Simulation summary

Ba3Pd2Au3 (space group Cmcm) | PBEsol | energy of formation -0.61 eV per atom
MnIrSi (space group Pnma), (102) surface | r2SCAN | surface energy 2.06 J/m²
Y2Pt3Ge5 (space group Ibam), element: Y | r2SCAN, harmonic | lowest optical phonon at Γ (negative if imaginary) by r2SCAN 23 cm⁻¹ | highest phonon at Γ without the LO shift by r2SCAN 271 cm⁻¹ | lowest phonon among the waves that double the cell (negative if imaginary) by r2SCAN 32 cm⁻¹ | most imaginary phonon (negative, or 0 if there is none) by r2SCAN 0 cm⁻¹ | top of the phonon spectrum by r2SCAN 274 cm⁻¹ | mean phonon frequency by r2SCAN 140 cm⁻¹
Ba3Al2Sb4 (space group #62) | HSEsol | static permittivity 18.3
Mg2HgZnSe4 (space group I-42m) | G0W0@r2SCAN | computed band gap by G0W0 to which the spectrum is moved 2.55 eV | computed band gap by G0W0 2.55 eV
CaNi6Si4 (space group #187) | r2SCAN | volume 12.5 Å³ per atom
TiRhZn (space group #164) | r2SCAN | density 8.30 g/cm³ | energy above competing phases 26 meV/atom | cohesive energy 4.51 eV/atom | states at Fermi level 0.46 per eV per atom
Na2MnCl4 (space group #55) | r2SCAN | free path beyond which half of the heat is carried at 300 K by the Boltzmann equation in r2SCAN 4.7 nm | share of the heat-carrying phonons' scattering that is by four-phonon collisions at 300 K by the Boltzmann equation in r2SCAN 17.0 %
Y2CTe (space group P63/mmc) | Boltzmann equation in r2SCAN | mean width of the phonons, as a share of their frequency, in r2SCAN at 300 K 2.4 %
Sb2Se2S (space group R-3m) | rev-vdW-DF2 | energy of formation -0.28 eV per atom
HgInPSe (space group #160) | r2SCAN | volume 27.4 Å³ per atom
WNiB2 (space group Pnma) | r2SCAN | density 12.07 g/cm³ | energy above competing phases 32 meV/atom | cohesive energy 6.59 eV/atom | states at Fermi level 0.22 per eV per atom
manganotapiolite (manganese tantalate) | HSE06 | computed least direct gap 3.12 eV
ilmenite-type manganese metastannate, (0001) surface | r2SCAN | ionization potential 4.54 eV
CdAsP (space group #33) | r2SCAN | shear modulus 26 GPa | Young's modulus 68 GPa
Lu2O2(O2) (space group C2/m) | r2SCAN | energy of formation -3.20 eV per atom
fluorite-type barium fluoride | Boltzmann equation in r2SCAN | share of the lattice thermal conductivity that is tunnelling between modes at 300 K by the Boltzmann equation in r2SCAN 1.50 % | ratio of the best direction's lattice thermal conductivity to the worst's at 300 K by the Boltzmann equation in r2SCAN 1.00 | lattice thermal conductivity in its worst direction at 300 K by the Boltzmann equation in r2SCAN 7.96 W/(m K) | mean width of the phonons, as a share of their frequency, at 300 K by the Boltzmann equation in r2SCAN 2.63 % | mean lattice thermal conductivity in r2SCAN at 300 K 7.96 W/(m K) [experimental value: thermal conductivity = 10.9 W/(m K) (single crystal, 305 K)]
Ag3FeV2O8 (space group #15) | r2SCAN (remark: without scattering by spins) | lattice thermal conductivity along a at 300 K by the Boltzmann equation in r2SCAN 1.06 W/(m K) | lattice thermal conductivity along b at 300 K by the Boltzmann equation in r2SCAN 0.92 W/(m K) | lattice thermal conductivity along c at 300 K by the Boltzmann equation in r2SCAN 0.75 W/(m K) | mean lattice thermal conductivity with one isotope of each element at 300 K by the Boltzmann equation in r2SCAN 0.91 W/(m K) | lattice thermal conductivity in its best direction at 300 K by the Boltzmann equation in r2SCAN 1.07 W/(m K)
Mg3HgTe4 (space group P-43m) | HSE06 | computed least direct gap 1.98 eV
BaNi2Sc8O15 (space group #36) | r2SCAN+U, quasi-harmonic to first order | mean linear thermal expansion at 300 K by r2SCAN+U 7.8 10⁻⁶/K | mean linear thermal expansion from 300 to 1000 K by r2SCAN+U 9.21 10⁻⁶/K | mean Grüneisen parameter at 300 K by r2SCAN+U 1.32 | thermal pressure coefficient at 300 K by r2SCAN+U 3.52 MPa/K
NbSiO4 (space group #141), (100) surface | r2SCAN | ionization potential 4.29 eV
Ge5Te4Se (space group I4/mmm) | r2SCAN+rVV10, harmonic | lowest phonon among the waves that double the cell (negative if imaginary) by r2SCAN -113 cm⁻¹ | highest phonon at Γ without the LO shift by r2SCAN 159 cm⁻¹ | lowest optical phonon at Γ (negative if imaginary) by r2SCAN -118 cm⁻¹ | top of the phonon spectrum by r2SCAN 177 cm⁻¹ | most imaginary phonon (negative, or 0 if there is none) by r2SCAN -118 cm⁻¹
LiNbO3-type zinc metastannate | r2SCAN | computed least direct gap 1.98 eV [experimental value: band gap = 3.4 eV]
Ba2O(SeO4) (space group #12) | r2SCAN0 | electronic permittivity 2.82 | lowest optical vibration at Γ 45 cm⁻¹ | highest vibration at Γ, with the longitudinal shift 971 cm⁻¹
Sc3NiC4 (space group Immm) | r2SCAN | shear modulus 132 GPa | Young's modulus 320 GPa
defect chalcopyrite cadmium gallium telluride | r2SCANh | volume 32.7 Å³ per atom [experimental value: volume = 31.32 Å³/atom (diffraction)]
Ti2MoB6 (space group #191) | r2SCAN | energy of formation -0.85 eV per atom
NaCl-type erbium arsenide | r2SCAN | bulk modulus 86 GPa
SrAuP (space group P63/mmc) | r2SCAN | energy of formation -1.05 eV per atom
LiNiO2 (lithium nickel oxide) (space group #12) | r2SCAN | transmittance of daylight through a film 10 nm thick 60 % | plasmonic quality −ε1/ε2 at 633 nm 0.00 | reflectance at 633 nm 26 % | contrast of the reflectance between polarisations at 633 nm 13 points | mean ε2 of the transitions between bands from 800 to 2500 nm 3.1 | mean absorption of a small sphere in water from 700 to 1350 nm 3.4 μm² per μm³
K2PdC2 (space group P-3m1) | r2SCAN | computed least direct gap 1.60 eV [experimental value: smallest direct gap = 2.55 eV (powder, diffuse reflectance)]
Rb3Se2S (space group P-62m) | r2SCAN+rVV10 | volume 36.6 Å³ per atom